YBCO (Ba2YCu3O7) | RPBE | a 3.856 Å | unit-cell parameter b 3.961 Å | unit-cell parameter c 12.059 Å [experimental value: a = 3.82, b = 3.88, c = 11.662 Å (diffraction, on the paper's own axes)]
2-MnP4 | r2SCAN | mean atomic volume 14.5 Å³ per atom [experimental value: volume 14.61 Å³/atom (diffraction)]